[DFT (PBE)] wurtzite MgTe in P6₃mc, hexagonal: theoretical electronic band gap = 2.37 eV [experiment: band gap = 3.49 eV (β, wurtzite, direct)]
[HSE06@PBE] Cd5ZnS3Se3 in P3m1, +1% biaxial strain in the (0001) plane, other dimensions held: theoretical electronic band gap = 1.47 eV
[DFT (PBE)] GaMg₃C in Pm3̄m, cubic: theoretical electronic band gap = 0.00 eV
[HSEsol] Al3As2Sb in P3m1: theoretical electronic band gap = 1.33 eV
[rev-vdW-DF2] MoPtTe₄ in P6̄m2, hexagonal: theoretical electronic band gap = 0.00 eV
[DFT (PBE)] TaNbO5 in I4mm: theoretical electronic band gap = 1.27 eV
[rev-vdW-DF2] Ge4SSe3 in Pm, -2.4% biaxial strain in the (001) plane: theoretical electronic band gap = 0.28 eV [experiment: GeS0.25Se0.75 (alloy, Pnma): band gap = 1.27 eV (nanostructure, diffuse reflectance)]
[DFT (PBE)] B₄N₃P in Cm, monoclinic, (001)-plane biaxial strain: -0.75%: theoretical electronic band gap = 1.41 eV